With HSE06, we obtain for In4Se3 in Pnnm a calculated band gap of 0.69 eV. Measurements on it find a band gap of 0.65 eV (approximate).
With r2SCAN+rVV10, we obtain for Tl2Cu2SnTe4 in Ibam a calculated band gap of 0.00 eV.
Calculations on Ag2Al2Se3S in C2 with HSE06 yield a calculated band gap of 2.49 eV.
With HSE06, we obtain for Ag24NiSb7O32 in C2 a calculated band gap of 0.67 eV.
Calculations on SmSb3Se6 in P2_1/m with HSE06 (remark: 4f levels left out) yield a calculated band gap of 1.06 eV.
With HSE06+D3, we obtain for wurtzite MgS in P6_3mc a calculated band gap of 4.72 eV.
Calculations on ordered Ga0.75Al0.25N in Cm with r2SCAN yield a calculated band gap of 2.90 eV. In experiments on Ga0.75Al0.25N (alloy, P63mc), the band gap is 3.95 eV (film, 106 nm, 300 K, spectroscopic ellipsometry).
With HSE06, we obtain for Gd3Y13O24 in P1 a calculated band gap of 5.52 eV.